DFT results

crystal & space group & method & remark & result & experiment \\
\hline
tetragonal intermetallic Nb2W & #139 & PBEsol+DMFT & - & largest lasting moment of a d shell in the paramagnet 0.087 μB; largest instantaneous moment of a d shell 1.723 μB; mass enhancement of the quasiparticles 1.064 & - \\
tetragonal zirconium gallium germanide (ZrGa2Ge) & #139 & LDA & - & density of states within about 0.2 eV of the Fermi level 0.505 states/eV per atom; mean Fermi velocity 5.148 10⁵ m/s & - \\
cubic iron lead fluoride (FePbF6) & #225 & r²SCAN & - & density of states within about 0.2 eV of the Fermi level 0.100 states/eV per atom; spin polarisation near the Fermi level -56.66 %; largest spin moment on one atom 3.966 μB & - \\
hexagonal CdTe & - & r²SCAN & doubtful & mean electronic relative permittivity 7.309; long-wavelength refractive index (mean over directions) 2.704 & CdTe (F-43m): electronic permittivity = 7.1, refractive index = 2.67 (below the gap) \\